[DD-RSH-CAM] Cd6 S5 Se1 in P31m, trigonal, neutral S monovacancy (site 2 of 2), supercell of 36 atoms: theoretical widest gap near the Fermi level = 2.887 eV, theoretical gap between filled and empty levels = 2.887 eV
[HISS] Bi2 Sb2 Se3 Te3, nanosheet: theoretical widest gap near the Fermi level = 0.982 eV, theoretical gap between filled and empty levels = 0.982 eV
[DFT (LDA)] Sc₄In₃AlN₈ (scandium indium aluminum nitride) in Pm, monoclinic, neutral Al on the In site (site 2 of 3), supercell of 32 atoms: theoretical widest gap near the Fermi level = 0.929 eV, theoretical gap between filled and empty levels = 0.929 eV
[rVV10] Ti₂HgCl₄ (titanium mercury chloride) in P1̄, triclinic, S substituting for Cl (site 2 of 2), 1 out of 16: theoretical widest gap near the Fermi level = 0.231 eV, theoretical gap between filled and empty levels = 0.231 eV
[r2SCAN+rVV10+SOC] famatinite-type In₀.₂₅Ga₀.₇₅N, neutral F interstitial, supercell of 32 atoms: theoretical widest gap near the Fermi level = 1.414 eV, theoretical gap between filled and empty levels = 0.000 eV [experiment: In0.25Ga0.75N (alloy, P63mc): band gap = 2.55 eV (film, 105 nm, 295 K, optical transmission)]
[DFT-HSE06] RbScF2Cl2 in P4/mmm: theoretical widest gap near the Fermi level = 6.175 eV, theoretical gap between filled and empty levels = 6.175 eV
[HSE12] LiCaGaN₂ (lithium calcium gallium nitride) in P2₁/c, monoclinic: theoretical widest gap near the Fermi level = 3.909 eV, theoretical gap between filled and empty levels = 3.909 eV
[HSEsol] C1 Si13 in Imm2, orthorhombic, neutral C on the Si site (site 3 of 7), supercell of 28 atoms: theoretical widest gap near the Fermi level = 0.504 eV, theoretical gap between filled and empty levels = 0.504 eV